monoclinic vanadium cadmium bromide V2CdBr6 (space group #12) by r2SCAN+D3(BJ) (remark: not the ground state) → average volume per atom 27 Å³ per atom
Ta2Pd3 (space group I4/mmm) by DFT-PBEsol → average volume per atom 16 Å³ per atom
MgAgInTe3 (space group P1) by DFT (r2SCAN) → average volume per atom 34 Å³ per atom
orthorhombic zirconium vanadium nitride ZrV2N4 (space group #63) by DFT (r2SCAN) → average volume per atom 10 Å³ per atom
orthorhombic Cs2Zn3Cd5P2As4 (space group #42) by DFT (r2SCAN) → average volume per atom 26 Å³ per atom
CsKMgSnS4 (space group I222) by DFT (r2SCAN) → average volume per atom 28 Å³ per atom
orthorhombic SrH2F4 (space group #70) by SevenNet-l3i5 (machine-learned potential) → average volume per atom 13 Å³ per atom
trigonal cesium sodium cadmium antimonide CsNaCd2Sb2 (space group #164) by DFT (r2SCAN) → average volume per atom 33 Å³ per atom
orthorhombic RbNaMgCdBi2 (space group #25) by DFT-PBEsol → average volume per atom 33 Å³ per atom
hexagonal zinc monosulfide by DFT (r2SCAN) → average volume per atom 20 Å³ per atom [lab value: volume 19.81 Å³/atom (diffraction)]
orthorhombic Ir3Co4 intermetallic (space group #44) by DFT-PBEsol (remark: not the ground state) → average volume per atom 12 Å³ per atom
tetragonal ZrTiPd2 intermetallic (space group #123) by r2SCAN+SOC → average volume per atom 17 Å³ per atom
orthorhombic ZnSi2O5 (space group #63) by DFT-PBEsol → average volume per atom 10 Å³ per atom
GaAl3As2PBi (space group Cm) by PET-OMAD-S (machine-learned potential) → average volume per atom 24 Å³ per atom
Nb12Ta3Mo (space group Amm2) by DFT (r2SCAN) → average volume per atom 18 Å³ per atom
Ca4GeTe3S2 (space group P1) by DFT-PBEsol → average volume per atom 27 Å³ per atom